crystal, symmetry, case, theory, remark, result, experimental value
HfSSe, P3m1, +1.5% shear strain between [0001] and [1-100], PBE+D3(BJ), -, mean nearest-neighbour distance 2.578 Å; smallest first-neighbour distance of hafnium 2.534 Å; distance from Hf to its farthest first-shell neighbor 2.670 Å, -
hexagonal ordered Ge0.75Sn0.25, "P63mc, No. 186", -, PET-OMat-S (machine-learned potential), -, ΔE_f 0.05 eV per atom, -
rock-salt NaF, "Fm-3m, No. 225", -, MACE-MPA-0+D3(BJ) (machine-learned potential), -, cell volume per atom 12.6 Å³ per atom, "volume = 12.49 Å³/atom (341 K, diffraction)"
LuAgV4O12, P-1, -, DFT-PBEsol, -, cell volume per atom 14.6 Å³ per atom, -
rhombohedral LiAsF6, "R-3, No. 148", biaxially strained by -1.6% in the (0001) plane, DFT (r2SCAN), "doubtful: the pseudopotential, basis or grid may have caused an error", energy relative to the unstrained structure 1.705 meV per atom; mean biaxial stress (tension positive) -0.747 GPa, -
Sr2ZrTiO6, Amm2, started as Amm2, DFT-PBE, without LO-TO splitting, highest Γ-point phonon frequency 738 cm^-1, -
monoclinic Li6SiCrO8, "Pm, No. 6", -, DFT-PBE, doubtful, cell volume per atom 10.6 Å³ per atom, -
rock-salt PbSe, "Fm-3m, No. 225", NaCl-type starting structure, DFT (LDA), -, total energy with respect to the Cmcm structure -52.80 meV per atom, -
TiTa, Cmmm, -1.5% uniaxial strain along [100], MACE-MPA-0 (machine-learned potential), -, cell volume per atom 17.5 Å³ per atom, -
CuCoPtNi, Pmmm, +0.75% biaxial strain in the (100) plane, DFT-PBEsol, -, magnetic moment 0.68 Bohr magnetons per atom, -
hexagonal IrCo3, "P-6m2, No. 187", -, DFT-PBEsol, -, magnetic moment 1.33 Bohr magnetons per atom, -
SnSi2, P6/mmm, -, GFN1-xTB (tight binding), doubtful: it relaxed to a cell whose proportions differ from the given one's by over 8%, cell volume per atom 17.1 Å³ per atom, -